First-principles data

Calculations on TlSb4F13 in I-4 with GGA-PBE yield a volume of 18.2 Å³ per atom. Measurements on it find a volume of 16.99 Å³/atom (295 K, diffraction).

Calculations on F6 Hg2 Pt1 in R-3, #148 with HSE yield a volume of 18.9 Å³ per atom.

Calculations on LiMgSbO4 in C2/m with r²SCAN yield a volume of 11.1 Å³ per atom.

Calculations on Ca1 F6 Po1 in P4_2/m, #84 with HSE yield a volume of 14.3 Å³ per atom.

Calculations on Lu7 Ru2 Te2 in Imm2, #44 with GGA-PBE yield a volume of 25.1 Å³ per atom.

Calculations on B2 Hf1 Ni2 in I4/mmm, #139 with r²SCAN yield a volume of 10.1 Å³ per atom.

With r2SCAN+rVV10, we obtain for La2HfN2Se2 in I4/mmm a volume of 19.9 Å³ per atom.

Calculations on CuGaI4 in P-42c with r2SCAN+rVV10 yield a volume of 35.1 Å³ per atom. In the lab, CuGaI4 (I-4) shows a volume of 35.91 Å³/atom (diffraction).

With r²SCAN, we obtain for SrPt3 in Pm-3m a volume of 18.3 Å³ per atom.

Calculations on Li1 P2 S6 Ti1 in P312, #149 with r2SCAN+rVV10 yield a volume of 20.0 Å³ per atom.

With GGA-PBE, we obtain for Au1 Hf3 O1 in Pm-3m, #221 a volume of 17.1 Å³ per atom.

Calculations on Hf2 In1 Pt2 in P4/mbm, #127 with GGA-PBE yield a volume of 19.5 Å³ per atom.

With r²SCAN, we obtain for Bi1 Pd3 in Cmcm, #63 a volume of 17.3 Å³ per atom.

Calculations on Cl8 Si1 Ta1 in C2/m, #12 with r2SCAN+rVV10 yield a volume of 26.6 Å³ per atom.

With r²SCAN, we obtain for K2 O5 Zr2 in C2/c, #15 a volume of 15.4 Å³ per atom. In the lab, K2 O5 Zr2 (Pnna) shows a volume of 15.36 Å³/atom (diffraction).

Calculations on Ge1 La2 Zn1 in Amm2, #38 with r²SCAN yield a volume of 27.4 Å³ per atom.

Calculations on Co1 Fe1 Sb4 in C2/m, #12 with GGA-PBE yield a volume of 20.5 Å³ per atom.

Calculations on Cu2 S4 W1 in I-42m, #121 with HSE yield a volume of 24.8 Å³ per atom.

With r²SCAN, we obtain for Co3 Si2 Y1 in P6/mmm, #191 a volume of 13.4 Å³ per atom.

With r²SCAN, we obtain for Mn2SeS in P4/nmm a volume of 22.9 Å³ per atom.

With r²SCAN, we obtain for Co3 In1 Pt4 in P4/mmm, #123 a volume of 14.5 Å³ per atom.

Calculations on Be4 Sc1 Zr1 in F-43m, #216 with r²SCAN yield a volume of 13.0 Å³ per atom.

With r2SCAN+rVV10, we obtain for Fe1 Ni1 P1 in P4/nmm, #129 a volume of 11.3 Å³ per atom.

With r²SCAN, we obtain for Ba2 In1 Tl1 in Fm-3m, #225 a volume of 38.8 Å³ per atom.

With r²SCAN, we obtain for orthorhombic NaNH2 a volume of 11.3 Å³ per atom. When NaNH2 (Fddd) is measured, the volume is 11.79 Å³/atom (diffraction).

With r2SCAN+rVV10, we obtain for ordered ZrBr0.5Cl2.5 in Amm2, #38 a volume of 27.2 Å³ per atom.

Calculations on MnV5O6 in C2/m with PBE+U yield a volume of 10.7 Å³ per atom.

With GGA-PBE, we obtain for HgZnTe2 in P-4m2 a volume of 33.0 Å³ per atom.

With GGA-PBE, we obtain for LuHfBO5 in C2/c a volume of 11.4 Å³ per atom.

With GGA-PBE, we obtain for Au1 K1 O1 in I4/mmm, #139 a volume of 22.8 Å³ per atom.

Calculations on Br1 Co2 Y2 in P6_3/mmc, #194 with r²SCAN yield a volume of 22.0 Å³ per atom.

Calculations on NaAlGe2O6 clinopyroxene with r²SCAN yield a volume of 11.1 Å³ per atom.